DFT results

PBE+D3(BJ) predicts that NbSSe in R3m has a calculated density of 5.737 g cm⁻³, a ⟨d$_{NN}$⟩ of 2.505 Å, a length of lattice vector a of 3.360 Å, a c-axis length of 18.12 Å and an average distance from the Nb site to its 6 nearest neighbors of 2.530 Å.
DFT-PBE predicts that α-quartz silicon dioxide ((0001) biaxial strain, ε = -2%) has a lowest zone-centre optic mode frequency (negative when imaginary) of 125.2 1/cm and a mean high-frequency relative permittivity of 2.466. In the lab, unstrained SiO2 (α-quartz, P3121) shows an electronic permittivity of 2.4.
PET-OMat-S (machine-learned potential) gives rhombohedral BiAlO$_{3}$ (remark: without LO-TO splitting) a highest phonon wavenumber at q = 0 (without LO–TO splitting) of 697 1/cm.
PET-OMat-S (machine-learned potential) predicts that ZrV$_{3}$O$_{8}$ in P$\bar{4}$m2 (remark: without LO-TO splitting) has a highest phonon wavenumber at q = 0 (without LO–TO splitting) of 644 1/cm.
DFT-PBE gives B2 ScCu in Pm-3m a calculated VBM–CBM gap of 0.00 eV. In experiments on it, the band gap is 0 eV (CsCl type, a metal, no gap).
HSEsol predicts that HfSnO$_{4}$ in P2$_{1}$2$_{1}$2 has a calculated E$_{g}$ (direct) of 4.722 eV.
DFT-PBEsol gives a free-standing 2D crystal of MnBiSbTe$_{4}$ an electron affinity of 4.13 eV.
PBE+D3(BJ) gives zinc germanium nitride (ZnGeN$_{2}$) in P$\bar{6}$m2 (P = 3 GPa) a ⟨v$_{F}$⟩ of 3.382 10⁵ m/s.
DFT-PBEsol gives SnGe$_{3}$Si$_{2}$N$_{8}$ in Imm2 ((001) biaxial strain, ε = +2%) a length of lattice vector a of 5.912 Å, a cell parameter along the b axis of 5.955 Å, a c-axis length of 8.079 Å, a calculated density of 5.895 g cm⁻³, a ⟨d$_{NN}$⟩ of 1.924 Å and a d$_{min}$(Si–first shell) of 1.863 Å.
SevenNet-0 (machine-learned potential) gives In$_{3}$Ga$_{2}$P$_{5}$ in R3m a lowest zone-centre optic mode frequency (negative when imaginary) of 40.80 1/cm.
hybrid DFT (HSE06) gives lead(II) bromide (PbBr$_{2}$) in Cmce ((001) biaxial strain, ε = -1%) a calculated VBM–CBM gap of 3.45 eV. In experiments on unstrained PbBr2 (Pnma), the band gap is 4.1 eV (8 K, two-photon excitation spectroscopy).
MACE-MPA-0 (machine-learned potential) predicts that Hf$_{4}$Al$_{3}$C$_{6}$ in P6$_{3}$/mmc (remark: without LO-TO splitting) has a highest phonon wavenumber at q = 0 (without LO–TO splitting) of 774 1/cm.
GW (G0W0@PBEsol) predicts that B1 magnesium telluride (uniaxial [111] strain of +1%) has a calculated VBM–CBM gap of 1.15 eV. Measurements on unstrained MgTe (phase not stated) find a band gap of 3.49 eV.
DFT-PBEsol gives Sc$_{3}$In$_{2}$AlN$_{6}$ in P3m1 a CBM effective mass of 0.38 m_0.
DFT-PBE gives Heusler MnNi$_{2}$Ge in Fm$\bar{3}$m a length of lattice vector a of 5.807 Å, a calculated density of 8.308 g cm⁻³, a ⟨d$_{NN}$⟩ of 2.515 Å, a d$_{min}$(Ge–first shell) of 2.515 Å and a longest Ge bond length in the first coordination shell of 2.515 Å. As measured, it has a = 5.822 Å (L2_1 Heusler, cubic, 300 K, x-ray diffraction).
DFT (r2SCAN) predicts that Ti2VCu3 in P3m1 (at 4 GPa) has a density of states within about 0.2 eV of the Fermi energy of 0.898 states/eV per atom.